Calculated properties

Within r2SCAN+rVV10, trigonal thallium nickel iridium telluride Tl2Ni3IrTe6 (P-3m1) is found to have an atomic volume of 24 Å^3/atom. Within r2SCAN+rVV10, rhombohedral intermetallic K2AuGa (R3m) is found to have an atomic volume of 38 Å^3/atom. Within r²SCAN, hexagonal intermetallic Hf2TiPt3Zn3 (P63/mmc) is found to have an atomic volume of 16 Å^3/atom. Within r2SCAN+rVV10, orthorhombic Cd2SSe (Pna21) is found to have an atomic volume of 27 Å^3/atom. tetragonal intermetallic Dy2Au2In (P4/mbm) was studied in r²SCAN, where its atomic volume equals 23 Å^3/atom. When Dy2Au2In (P4/mbm) is measured, the volume is 22.99 Å³/atom (diffraction). SrSc2S4 (Pnma) was studied in HSE, where its atomic volume equals 22 Å^3/atom. Experimentally, it has a volume of 21.44 Å³/atom (diffraction). triclinic chromium tungsten oxide CrWO4 (P-1) was studied in HSE, where its atomic volume equals 10 Å^3/atom. trigonal InLiSSe (P3m1) was studied in r²SCAN, where its atomic volume equals 22 Å^3/atom. tetragonal cesium lithium copper selenide Cs2LiCu5Se6 (P42/nnm) was studied in GGA-PBEsol, where its atomic volume equals 22 Å^3/atom. Within r²SCAN, cubic intermetallic NiZnAl2 (Fm-3m) is found to have an atomic volume of 13 Å^3/atom. Within r2SCANh, cubic strontium lanthanum nickel oxide SrLaNi2O6 (Fm-3m) is found to have an atomic volume of 11 Å^3/atom. Al3BS6 (Pc) was studied in r²SCAN, where its atomic volume equals 20 Å^3/atom. tetragonal hafnium iridium copper germanide Hf2IrCuGe2 (I-42d) was studied in HSE, where its atomic volume equals 18 Å^3/atom. Within r2SCAN+U, monoclinic copper magnesium oxide CuMg5O6 (C2/m) is found to have an atomic volume of 9 Å^3/atom. tetragonal cadmium antimonide CdSb2 (I4122) was studied in r2SCAN+rVV10, where its atomic volume equals 31 Å^3/atom. La4MgAl2SiO12 (R-3) was studied in r²SCAN, where its atomic volume equals 11 Å^3/atom.